We ran HSE03 on an ultrathin sheet of 2H-S2Sn [P-3m1] (3-layer) and found that its electron affinity is 5.0 eV. In the lab, S2Sn (P-3m1) shows an electron affinity of 4.16 eV (single crystal, 300 K, slight surface contamination, possible band bending, XPS and IPES).
We ran PET-OMat-S (machine-learned potential) on FeGa3 [P42/mnm] and found that its volume is 16 Å³ per atom. In the lab, it shows a volume of 16.12 Å³/atom (diffraction).